DFT results

## CsPbI<sub>3</sub> [No. 221]
DFT-PBEsol results
volume: 49 Å³ per atom
experiment: CsPbI3 (Pnma): volume 44.39 Å³/atom (293 K, diffraction)

## Ti8Co7Al15 [Imm2]
DFT-PBE results
volume: 14 Å³ per atom

## ZrAlB<sub>4</sub> [No. 47]
DFT-PBEsol results
volume: 9 Å³ per atom

## Au [Fm-3m]
EAM (force field) results
volume: 17 Å³ per atom
experiment: volume 16.96 Å³/atom (diffraction)

## HfMoCN [No. 6], (001) in-plane biaxial strain of +1.5%
DFT-PBEsol results
volume: 12 Å³ per atom

## MnFe<sub>2</sub>CoNi<sub>8</sub> [No. 47]
MACE-MPA-0 (machine-learned potential) results
volume: 11 Å³ per atom

## SiGeO4 [Cmmm]
LAK results
volume: 9 Å³ per atom

## Mo<sub>4</sub>MnAs [No. 124]
DFT-PBE results
volume: 15 Å³ per atom

## Sc2In2BN5 [R3m]
PET-OMat-S (machine-learned potential) results
volume: 11 Å³ per atom

## Ta<sub>2</sub>Cu [No. 123]
DFT-PBE results
volume: 18 Å³ per atom

## HfSiO4 [F-43m], at 1.5 GPa
PET-OMat-S (machine-learned potential) results
volume: 23 Å³ per atom
experiment: HfSiO4 (I41/amd) at ambient pressure: volume 10.73 Å³/atom (diffraction)

## tetragonal TaRu, input structure: Cmmm, No. 65
PET-OMAD-S (machine-learned potential) results
volume: 15 Å³ per atom
experiment: volume 15.37 Å³/atom (diffraction)

## CoPt<sub>2</sub>RuSi<sub>4</sub> [No. 6], at 1.5 gigapascals
DFT (r2SCAN) results
volume: 14 Å³ per atom

## Bi [No. 129]
PET-OMAD-S (machine-learned potential) results
remark: doubtful
volume: 33 Å³ per atom
experiment: Bi (R-3m): volume 34.99 Å³/atom (4 K, diffraction)

## Sn6C5 [C2/m]
MACE-MPA-0 (machine-learned potential) results
volume: 15 Å³ per atom

## CaMnAsBi [No. 139]
DFT-PBE results
volume: 24 Å³ per atom

## ordered Sr<sub>0.5</sub>Ba<sub>0.5</sub>H<sub>2</sub> [No. 123]
MACE-MPA-0 (machine-learned potential) results
volume: 19 Å³ per atom

## calcite CaCO<sub>3</sub> [No. 167], (0001) in-plane biaxial strain of +1.6%
r2SCAN+D4 results
volume: 12 Å³ per atom
experiment: unstrained CaCO3 (R-3c): volume 12.27 Å³/atom (diffraction)

## In2O3 [Pbcn], -1.5% biaxial strain in the (100) plane
DFT-PBE results
volume: 13 Å³ per atom
experiment: unstrained In2O3 (R-3c): volume 12.61 Å³/atom (diffraction)

## IrCo<sub>4</sub>Al<sub>7</sub> [No. 47], (001) in-plane biaxial strain of +0.5%
PET-OMat-S (machine-learned potential) results
volume: 15 Å³ per atom

## HfNF [No. 216]
PET-MAD-S 1.6+D3(BJ) (machine-learned potential) results
volume: 11 Å³ per atom

## Ruddlesden-Popper Sr<sub>2</sub>SnO<sub>4</sub> [No. 139], (110) in-plane biaxial strain of +1.6%
DFT (r2SCAN) results
volume: 15 Å³ per atom

## rock-salt HfN [Fm-3m], at 6 GPa
DFT-PBEsol results
volume: 11 Å³ per atom
experiment: HfN (Fm-3m) at ambient pressure: volume 11.53 Å³/atom (diffraction)

## La2Ag4TlCd [P4/mmm]
MACE-MPA-0 (machine-learned potential) results
volume: 25 Å³ per atom